Computed values

- Hf2TaS5Se (Cm), +1.5% biaxial strain in the (001) plane: PBE+D3(BJ) density of states within about 0.2 eV of the Fermi level 0.305 states/eV per atom, energy relative to the unstrained cell 2.860 meV/atom, mean in-plane stress, positive in tension 1.477 GPa
- Cd3Se2Te (P3m1): PBEsol volume 30.2 Å³/atom
- Fe (I4/mmm): PBE volume 10.8 Å³/atom; vs expt.: Fe (Im-3m): volume 11.76 Å³/atom (298 K, diffraction)
- La3Al3N2O6 (Cm), +1.5% uniaxial strain along [010]: PBEsol+D3 computed smallest direct gap 2.456 eV
- TeSe5 (P1), -3% uniaxial strain along [001]: PBEsol volume 25.2 Å³/atom
- CoPtCu (P3m1), under biaxial strain of +1.5% in the (0001) plane: EAM (force field) energy relative to the unstrained cell 5.202 meV/atom, mean in-plane stress, positive in tension 4.360 GPa
- CsYCdN2 (P-4m2): PET-MAD-S 1.6 (machine-learned potential) elastic constant C44 5.82 GPa, Poisson's ratio (Hill average) 0.292
- rock-salt PbS: GW (G0W0@LDA) computed band gap 0.84 eV; vs expt.: band gap 0.41 eV (cubic, 298 K)
- BiTaC2 (R3m): PBE0 computed smallest direct gap 2.352 eV
- ordered Ba0.5Sr0.5HfO3 (Fm-3m): PBEsol (remark: without LO-TO splitting) top optical phonon 838 cm-1
- BaZrAl4Ge4 (P2/m), under biaxial strain of -1.5% in the (001) plane: PET-OMAD-S (machine-learned potential) volume 20.9 Å³/atom
- ordered Zr0.5Ti0.5SnS4 (P2/m): PBE+D3(BJ) mean distance from the S site to its 3 nearest neighbours 2.543 Å
- face-centered cubic Co, under biaxial strain of -0.5% in the (110) plane: PBE density 9.079 g/cm³, mean distance to the nearest neighbour 2.472 Å, shortest distance from Co to its first shell of neighbours 2.472 Å, longest distance from Co to its first shell of neighbours 2.493 Å, strain normal to the (110) plane 0.345 %; vs expt.: unstrained Co (α, fcc, Fm-3m): density 8.7 g/cm³ (high-temperature phase)
- Ag4HfS4 (I-42m): PET-OMAD-S (machine-learned potential) (remark: without LO-TO splitting) top optical phonon 383 cm-1
- KSrAu2Al2 (Cm): PET-OMat-S (machine-learned potential) lowest optical phonon at the zone centre (negative if imaginary) 46.15 cm⁻¹
- In2AsN (P-4m2): PET-MAD-S 1.6 (machine-learned potential) volume 21.3 Å³/atom
- ordered Ge0.5Si0.5O2 (P2/m): revTPSS computed band gap 3.27 eV
- MgSiO3 (Imm2): r2SCAN energy of formation -2.81 eV/atom; vs expt.: MgSiO3 (enstatite (orthorhombic), Pbca): formation enthalpy -1546.8 kJ/mol (298.15 K)
- PtAu (Pm-3m): r2SCAN volume 16.5 Å³/atom
- K6TaNbSe16 (C2): PBE computed smallest direct gap 0.723 eV
- L12 CuNi3, at 4 GPa: PBEsol (remark: without LO-TO splitting) top optical phonon 306 cm-1
- ordered In0.5Ga0.5P0.5As0.5 (Pm), under biaxial strain of +3% in the (100) plane: PBEsol volume 25.0 Å³/atom
- α-NaAlO2: r2SCAN volume 9.4 Å³/atom
- GaPO4 (I-4), lattice fixed to that of AlPO4: r2SCAN shear modulus (Hill average) 20.27 GPa, Young's modulus (Hill average) 47.54 GPa, elastic constant C11 60.34 GPa, elastic constant C12 -12.86 GPa, elastic constant C13 19.49 GPa